First-principles data

Ba<sub>3</sub>Sn<sub>6</sub>As<sub>4</sub>S<sub>15</sub> in No. 160 was studied in r2SCAN+rVV10, where its cell volume per atom equals 26.3 Å3/atom.
Within DFT-r2SCAN, Ca2MgN in P63/mmc is found to have a cell volume per atom of 24.0 Å3/atom.
Within r2SCAN+D4, PtHf<sub>2</sub>Se<sub>6</sub> in No. 164 is found to have a cell volume per atom of 24.5 Å3/atom.
Ba<sub>2</sub>OF<sub>2</sub> in No. 164 was studied in DFT-r2SCAN, where its cell volume per atom equals 20.3 Å3/atom.
ZrMo<sub>3</sub>P<sub>4</sub> in No. 187 was studied in DFT-r2SCAN, where its cell volume per atom equals 15.4 Å3/atom.
ZnBe<sub>3</sub>Te<sub>4</sub> in No. 121 was studied in DFT-r2SCAN, where its cell volume per atom equals 24.0 Å3/atom.
Re<sub>2</sub>Al<sub>3</sub>Ge in No. 99 was studied in DFT-r2SCAN, where its cell volume per atom equals 14.3 Å3/atom.
CsLiBrCl in P4/nmm was studied in r2SCAN+rVV10, where its cell volume per atom equals 30.3 Å3/atom.
Within DFT-r2SCAN, Zn(ClO<sub>2</sub>)<sub>2</sub> in No. 2 is found to have a cell volume per atom of 14.1 Å3/atom.
GaAlTe<sub>3</sub> in No. 9 was studied in DFT-r2SCAN, where its cell volume per atom equals 32.4 Å3/atom.
RbFeSe<sub>2</sub> in No. 119 was studied in r2SCAN+rVV10, where its cell volume per atom equals 26.7 Å3/atom.
Within r2SCAN+D4, Nb2OCl7 in P-1 is found to have a cell volume per atom of 25.2 Å3/atom.
1T-TiSe2 in P-3m1 was studied in optB86b-vdW, where its cell volume per atom equals 21.4 Å3/atom. Experiment gives it a volume of 21.80 Å³/atom (diffraction).
rubidium triiodide in No. 12 was studied in rev-vdW-DF2, where its cell volume per atom equals 45.6 Å3/atom.
Within DFT-r2SCAN, LiPd<sub>2</sub>H<sub>2</sub> in No. 139 is found to have a cell volume per atom of 9.7 Å3/atom.
CsPdH4 in Cmcm was studied in r2SCAN+rVV10, where its cell volume per atom equals 16.2 Å3/atom.
Li<sub>3</sub>LaBi<sub>2</sub> in No. 164 was studied in DFT-r2SCAN, where its cell volume per atom equals 24.6 Å3/atom. In the lab, it shows a volume of 24.06 Å³/atom (200 K, diffraction).
Within r2SCAN+rVV10, monoclinic Cs2NaSc3Hf2S10 in Cm is found to have a cell volume per atom of 26.7 Å3/atom.
SrTaN<sub>2</sub> in No. 11 was studied in DFT-r2SCAN, where its cell volume per atom equals 15.4 Å3/atom.
Within r2SCAN+rVV10, elpasolite Cs<sub>2</sub>NaErCl<sub>6</sub> is found to have a cell volume per atom of 29.6 Å3/atom.
Within DFT-r2SCAN, CoPS3 in C2/m is found to have a cell volume per atom of 19.9 Å3/atom.
scheelite-type LuVO4 in I41/a was studied in DFT-PBEsol, where its cell volume per atom equals 11.2 Å3/atom. As measured, LuVO4 (I41/amd) has a volume of 12.80 Å³/atom (298 K, diffraction).
LiCu<sub>3</sub>O<sub>2</sub> in No. 72 was studied in DFT-r2SCAN, where its cell volume per atom equals 10.9 Å3/atom.
AcAuBi<sub>2</sub> in No. 139 was studied in r2SCAN+rVV10, where its cell volume per atom equals 29.5 Å3/atom.
potassium diiodoaurate in No. 127 was studied in DFT-PBEsol, where its cell volume per atom equals 38.7 Å3/atom.
WRePt<sub>2</sub> in No. 123 was studied in DFT-PBE, where its cell volume per atom equals 15.3 Å3/atom.
FeGaO2(OH)2 in Pm was studied in r2SCAN+rVV10, where its cell volume per atom equals 8.0 Å3/atom.
Within optB86b-vdW, InBO<sub>2</sub> in No. 4 is found to have a cell volume per atom of 16.2 Å3/atom.
PdAuBi<sub>2</sub> in No. 164 was studied in DFT-r2SCAN, where its cell volume per atom equals 24.3 Å3/atom.
Within r2SCAN+rVV10, Li<sub>2</sub>MgBi in No. 225 is found to have a cell volume per atom of 20.6 Å3/atom.
Ac<sub>2</sub>PI in No. 166 was studied in DFT-r2SCAN, where its cell volume per atom equals 35.0 Å3/atom.
Within DFT-r2SCAN, Mg5CdTe2O12 in P31 is found to have a cell volume per atom of 11.5 Å3/atom.